Calculated properties

At the DFT-r2SCAN level, SrAl2Ga2 in P-3m1 shows a formation energy from the elements of -0.24 eV atom⁻¹.
At the PBE+D3(BJ) level, AlN (aluminum nitride) (P = 3 GPa) shows a directionally averaged hole effective mass (harmonic mean) of 0.674 m0.
At the DFT-r2SCAN level, hexagonal MoAl2 in No. 191 shows a density ρ of 5.542 g/cm³, a mean nearest-neighbour (NN) spacing of 2.587 Å, a unit-cell edge length a of 4.387 Å, a c-axis length of 2.696 Å and a mean distance between the aluminum site and the 3 closest atoms of 2.533 Å.
According to PBEsol+SOC, B2 TiRu in Pm-3m has a calculated energy gap of 0.00 eV. When TiRu (Pm-3m) is measured, the band gap is 0 eV (B2, a metal, no gap).
At the PBE+D3(BJ) level, orthorhombic SiC (silicon carbide) in No. 65 shows a volume per atom of 14.3 Å³ per atom. Experimentally, SiC (R3m) has a volume of 10.33 Å³/atom (diffraction).
At the DFT-PBE level, TaTi2C3 in P-3m1 shows a volume per atom of 10.6 Å³ per atom.
At the DFT-r2SCAN level, alpha-calcium (+3% [001]/[110] shear strain) shows a DOS within ~0.2 eV of E_F of 1.153 states/eV per atom, a free-carrier plasma energy averaged over all directions of 4.702 eV, a directionally averaged resistivity–mean free path product of 12.30 10⁻¹⁶ Ω m², a strain-induced change in total energy of 2.242 meV per atom and a shear stress of 0.526 GPa.
According to DFT-r2SCAN, AlB2-type niobium diboride (-2% [11-20] uniaxial strain) has an electrical resistivity at 300 K of 9.5 μΩ-cm. When unstrained NbB2 (P6/mmm) is measured, the resistivity is 32 μΩ cm (300 K).
According to PET-OMAD-S (machine-learned potential), rhombohedral Zr2TaB6 in No. 166 has a transverse sound velocity v_t of the polycrystalline aggregate of 4.987 km/s and a Debye characteristic temperature from elastic data of 766.3 K.
According to DFT-r2SCAN, ZrMo2 Laves phase has an electrical resistivity at 300 K of 13.1 μΩ-cm.
According to DFT-PBEsol, InVNAs in R3m (remark: doubtful; without LO-TO splitting) has a maximum zone-center phonon frequency (no LO-TO splitting) of 533 1/cm.
At the DFT-PBEsol level, MgO in Fm-3m (+0.8% uniaxial strain along [001]) shows a directionally averaged hole effective mass (harmonic mean) of 0.838 m0, a strain-induced change in total energy of 0.416 meV per atom and a uniaxial tensile stress (negative in compression) of 1.953 GPa.
At the GFN1-xTB (tight binding) level, wurtzite InN in P63mc (+4.5% biaxial strain in the (0001) plane, other dimensions held) shows a strain-induced change in total energy of 34.58 meV per atom and an avg. in-plane stress (+ = tension) of 6.409 GPa.
According to DFT-PBE, hexagonal LaCdGe in No. 186 (remark: doubtful: it includes the strain energy of another functional's geometry) has a formation energy from the elements of -0.51 eV atom⁻¹.
At the DFT-PBEsol level, anti-CdCl2-type Cs2O in R-3m (at 4.5 GPa) shows an elastic stiffness constant C13 of 33.67 GPa, an elastic stiffness constant C33 of 55.50 GPa, an elastic stiffness constant C44 of 15.35 GPa, a Hill-averaged Poisson ratio of 0.360, a polycrystalline longitudinal sound velocity of 3.066 km/s and a transverse sound velocity v_t of the polycrystalline aggregate of 1.435 km/s.
According to TPSS, rhombohedral InBPSb in No. 160 has an electron effective mass m* of 0.31 m0.